When CsRh3PbS2 (R-3m) is calculated with r2SCAN meta-GGA, the root-mean-square band velocity at EF is 2.11 10⁵ m/s and the middle plasma frequency divided by the lowest is 5.1. When tetragonal YOCl is calculated with HSE06 hybrid DFT, the average volume per atom is 17 Å^3/atom. In experiments on YOCl (P4/nmm), the volume is 16.75 Å³/atom (diffraction). When ZnTi₂SnO₆ (P3̄) is calculated with HSE06 hybrid DFT, the calculated direct band gap is 3.34 eV and the calculated Eg^SOC is 2.83 eV. When CaCdSn (P6̄2m) (wavelength: 633, thickness: 10) is calculated with r2SCAN meta-GGA, the reflectance R at λ = 633 nm is 63 %, the plasmonic quality factor −ε1/ε2 at 633 nm is 0.03, the L* is 82, the CIE a* is 1, the b* is 3 and the C* value in CIELAB colour space is 3. When CaTaO₃(OH) (Cm) is calculated with r²SCAN+rVV10, the net spin moment is 0.0 μB/atom. We ran r²SCAN+rVV10 with independent particles and HSE06's gap, where absorption reaches 1 per μm on KZnSb (P6₃/mmc) and found that its E(α = 1 μm⁻¹) is 1.44 eV. When ZnC₂ (P3̄m1) (wavelength: 633, thickness: 10) is calculated with r2SCAN meta-GGA, the minimum ħω_p over polarizations is 0.03 eV, the reflectance R at λ = 633 nm is 28 %, the plasmonic quality factor −ε1/ε2 at 633 nm is 0.00, the L* is 64, the CIE a* is 0.00 and the b* is -17. We ran HSE06 hybrid DFT on defect chalcopyrite ZnGa₂S₄ and found that its calculated direct band gap is 3.50 eV, its D_calc is 3.71 g/cm³ and its decomposition energy (negative if stable) is -29 meV/atom. Experimentally, it has a density of 3.8 g/cm³ (defect chalcopyrite, structure assignment uncertain). When β′-AuZn is calculated with DFT (PBEsol), the average linear CTE at 300 K from full quasi-harmonic PBEsol calculations is 33.4 ppm/K and the fraction of the positive thermal expansion canceled by negative-Grüneisen modes at 300 K (PBEsol) is 0.0 %. In experiments on it, the linear thermal expansion coefficient is 19.9 10⁻⁶/K (298 K). When RbKTeSe₂ (Cmc2₁) (start: r²SCAN) is calculated with GW (G₀W₀@r²SCAN), the calculated bandgap energy is 1.9 eV. When Rb2PbO2 (P-1) is calculated with r²SCAN+rVV10, averaged at 300 K, the direction-averaged hole mass is 3.10 m0. We ran r²SCAN, from the optical spectrum on BaAu₂Ga₂ (I4/mmm) and found that its free-carrier plasma energy is 5.40 eV.